Simulation summary

PBE predicts that TaMoCo$_{3}$Ni$_{3}$ [#6] (-2.25% biaxial strain in (001), no Poisson relaxation) has a mean nearest-neighbour distance of 2.451 angstrom, a d$_{min}$(Mo–first shell) of 2.482 angstrom and a longest Mo–neighbour distance in the first coordination sphere of 2.603 angstrom.
In experiments on unstrained SnO2 (rutile, P42/mnm), the highest zone-centre phonon is 779.5 cm⁻¹ (powder, 80 K, Raman spectroscopy). PBE gives rutile SnO$_{2}$ ((001) plane strained biaxially by +2%) (remark: without LO-TO splitting) a highest phonon wavenumber at q = 0 (without LO–TO splitting) of 675 cm⁻¹.
PBEsol predicts that ZrMoP [#189] ((0001) plane strained biaxially by +1.6%) has a V/N of 15.9 Å³ per atom.
In experiments on GaAl2N3 (alloy, P63mc), the band gap is 4.87 eV (film, optical transmittance and reflectance). GW (G0W0 from PBE) gives GaAl2N3 [P3m1] a calculated E$_{g}$ of 4.21 eV.
PBEsol predicts that ordered Si$_{0.5}$Sn$_{0.5}$ [#51] ((001) plane strained biaxially by -0.8%) (remark: doubtful) has a softest optical mode frequency at q = 0 (negative if unstable) of 39.24 cm⁻¹.
HSE06@PBE predicts that vacancy-ordered double perovskite Rb$_{2}$SeBr$_{6}$ [#225] has a calculated E$_{g}$ of 2.63 eV.
PET-OMAD-S (machine-learned potential) predicts that Al$_{5}$InN$_{6}$ [#157] ((0001) plane strained biaxially by -1.5%) has an E$_{strained}$ − E$_{unstrained}$ of 6.383 meV per atom and a mean in-plane stress (negative in compression) of -6.226 GPa.
PET-MAD-S 1.6 (machine-learned potential) gives Ba3Al2In2 [Immm] a VRH shear modulus G of 15.51 GPa, a Hill-averaged Young's modulus of 38.98 GPa, a Poisson's ratio (Hill) of 0.256, a speed of sound (longitudinal, polycrystalline) of 3.245 km/s, a S-wave velocity of the polycrystalline material of 1.857 km/s and a θ$_{D}$ from elastic constants of 184.9 K.
As measured, unstrained Al2O3 (θ, C2/m) has a band gap of 7.4 eV. HSE06@PBE predicts that theta-Al$_{2}$O$_{3}$ (+2% strain along [001], no Poisson relaxation) has a calculated E$_{g}$ of 6.26 eV.
PBEsol predicts that YAlO3 [R-3c] (remark: doubtful: the cell is unstable against strain in DFT) has an elastic constant C$_{11}$ of 126.0 GPa, an elastic constant C$_{12}$ of 422.4 GPa, an elastic constant C$_{13}$ of 95.65 GPa, an elastic constant C$_{33}$ of 371.2 GPa, an elastic constant C$_{44}$ of 107.4 GPa and a VRH shear modulus G of 118.2 GPa.
PBE predicts that Ba$_{2}$TiPbO$_{6}$ [#225] has a calculated direct band gap of 1.671 eV.
PBEsol predicts that a sheet of CdPb$_{5}$O$_{6}$ (lattice fixed to that of CdSn$_{5}$O$_{6}$) (remark: doubtful) has a CBM depth below vacuum of 2.71 eV.
vdW-DF-C09 gives ordered Ge$_{0.5}$Si$_{0.5}$O$_{2}$ [#65] (uniaxial strain ε = +1.5% along [100]) a V/N of 8.9 Å³ per atom.
PBEsol predicts that HfZrSi$_{2}$O$_{8}$ [#115] has a crystal density of 5.551 g/cm3, a mean nearest-neighbour distance of 1.831 angstrom, a lattice constant a of 3.715 angstrom, a lattice parameter c of 9.839 angstrom and a ⟨d⟩ from the Si site to its 6 NNs of 1.835 angstrom.
PBE gives NbSiCSn [#8] (lattice fixed to that of GeSiCSn) an electronic DOS in a window of about ±0.4 eV centered on the Fermi energy of 0.456 states/eV per atom.
PBE gives Li$_{2}$Co$_{3}$NbO$_{8}$ [#186] (uniaxial strain ε = +1.2% along [11$\bar{2}$0]) (remark: doubtful) a calculated direct band gap of 0.812 eV.
r2SCAN predicts that HfN [P63/mmc] (+1.6% uniaxial strain along [0001]) has a softest optical mode frequency at q = 0 (negative if unstable) of 136.1 cm⁻¹.
PET-OMAD-S (machine-learned potential) predicts that RbPbI2Br [P4/mmm] (at 1 GPa) (remark: without LO-TO splitting) has a highest phonon wavenumber at q = 0 (without LO–TO splitting) of 122 cm⁻¹.
RPBE predicts that HfZrGe2O8 [Pm] (remark: doubtful: it includes the strain energy of another functional's geometry) has a heat of formation of -2.21 eV per atom.
PBE gives ordered Zr$_{0.5}$Hf$_{0.5}$O$_{2}$ [#115] (uniaxial strain ε = +3.6% along [110]) an E$_{strained}$ − E$_{unstrained}$ of 17.68 meV per atom and a σ (uniaxial, tension positive) of 14.06 GPa.
PET-OMat-S (machine-learned potential) predicts that FeNi$_{3}$B$_{2}$ [#42] has a heat of formation of -0.25 eV per atom.
MACE-MPA-0 (machine-learned potential) predicts that GdLaRu4Si4 [Cmmm] (remark: without LO-TO splitting) has a highest phonon wavenumber at q = 0 (without LO–TO splitting) of 360 cm⁻¹.
GFN1-xTB (tight binding) predicts that a sheet of MoW$_{3}$S$_{2}$Se$_{6}$ (under an in-plane biaxial strain of +3%) has an E$_{strained}$ − E$_{unstrained}$ of 19.62 meV per atom and an average in-plane stress (tensile positive) of 3.188 N/m.
Tersoff (force field) predicts that SiGe [Cm] has an incompressibility of 86 GPa.